Calculated properties

Crystal  Symmetry  System  experiment  Theory  Result
L12 TiCo3  -  -  volume = 11.80 Å³/atom (diffraction)  GGA-PBEsol  volume 11.0 Å³/atom
CoInF3  Pm-3m, cubic  -  -  r2SCAN+U  formation energy -2.10 eV/atom
CsLuHf2O6  P-1, triclinic  -  -  r2SCAN+rVV10  formation energy -3.52 eV/atom
HgB2O4  C2/c, monoclinic  -  -  r²SCAN  shear modulus 29 GPa; Young's modulus 72 GPa
CaFe2Os2B4  P-4, tetragonal  -  -  GGA-PBE  largest atomic moment 0.99 μB; magnetisation 0.24 T; size of the spin polarisation at Fermi level 51 %; lead of parallel spins over the best other order 6.3 meV per magnetic atom
ScAl2CON  R-3m  -  -  GW (G₀W₀@HSE06)  computed band gap 1.64 eV
La4Co2O9  C2, monoclinic  -  -  r2SCAN+U  volume 13.1 Å³/atom
PdP2O6  Pmna, orthorhombic  -  -  GGA-PBE  computed least direct gap 1.77 eV
CsNa2Li(N3)4  C2, monoclinic  -  -  r²SCAN  computed band gap 3.55 eV
Ca2Ni3F12  P312, trigonal  -  -  r2SCAN+U  density 3.65 g/cm³; energy above competing phases 14 meV/atom
NaRuO3  R-3c, rhombohedral  -  -  r²SCAN  formation energy -1.37 eV/atom
MnCo2  Cmmm, orthorhombic  -  -  r²SCAN  density 8.22 g/cm³; energy above competing phases -41 meV/atom; cohesive energy 4.38 eV/atom; states at Fermi level 0.24 per eV per atom
Ru2HfSi  I4/mmm, tetragonal  spin-unpolarized  -  GGA-PBE  volume 14.8 Å³/atom
RbRu2GeAs  I4mm  -  -  r²SCAN  shear modulus 27 GPa; Young's modulus 66 GPa
Ag2ScVS4  C2/m, monoclinic  -  -  r²SCAN  net magnetic moment 0.25 μB/atom
LiCd2FeTe4  Pm, monoclinic  -  -  r2SCAN+rVV10  formation energy -0.42 eV/atom
SbSI  Pnma, orthorhombic  -  smallest direct gap = 1.88 eV (paraelectric, along c, 298 K, E parallel to c, absorption edge)  HSE  computed least direct gap 2.17 eV
HfO2  P-3m1, trigonal  -  HfO2 (phase not stated): band gap = 5.8 eV (approximate value)  HSE  computed band gap 6.12 eV
K6TiTe4  P42/nmc  -  -  r²SCAN  volume 43.0 Å³/atom
Bi3S4Br  C2/m, monoclinic  -  -  r2SCAN+rVV10  density 6.89 g/cm³; energy above competing phases 10 meV/atom; cohesive energy 3.20 eV/atom
NiTcI6  P4_2/m, tetragonal  -  -  r2SCAN+rVV10  spin polarisation of a current along its best direction 0.0 %; largest altermagnetic splitting 0.00 eV; mean altermagnetic splitting 0.000 eV; lead of the best altermagnetic order over the best other -6.6 meV per magnetic atom
Tl2Np2O7  C2/m  -  -  r²SCAN  volume 17.7 Å³/atom
Li4Ni2CoAlO8  P-1, triclinic  -  -  r²SCAN  density 4.56 g/cm³; cohesive energy 4.80 eV/atom
BiHf4Te3  P-6m2, hexagonal  -  -  r²SCAN  density 11.39 g/cm³; energy above competing phases 157 meV/atom; cohesive energy 4.83 eV/atom; states at Fermi level 0.40 per eV per atom
CePd4Sb12  Im-3  -  -  r²SCAN  formation energy -0.32 eV/atom
CsLiSO4  P6_3, hexagonal  -  -  HSE  computed band gap 7.28 eV
FeCoAs2  Pmc2_1, orthorhombic  -  -  r²SCAN  net magnetic moment 0.00 μB/atom
Sr2LaCu6  P6/mmm, hexagonal  -  -  r²SCAN  bulk modulus 57 GPa
TlSr3Fe2O8  Pmm2, orthorhombic  -  -  r²SCAN  net magnetic moment 0.00 μB/atom
FeGaS3  P63mc  -  -  r²SCAN  largest atomic moment 3.33 μB; magnetisation 0.00 T; lead of parallel spins over the best other order -525.1 meV per magnetic atom
Tl3TaS4  I-43m, cubic  gap: HSE06, wavelength: 589, thickness: 500  -  r2SCAN+rVV10 with independent particles and HSE06's gap  electronic permittivity by independent particles 6.75
NaNbO2  P6_3/mmc, hexagonal  -  -  r²SCAN  density 5.64 g/cm³; energy above competing phases -88 meV/atom; cohesive energy 5.76 eV/atom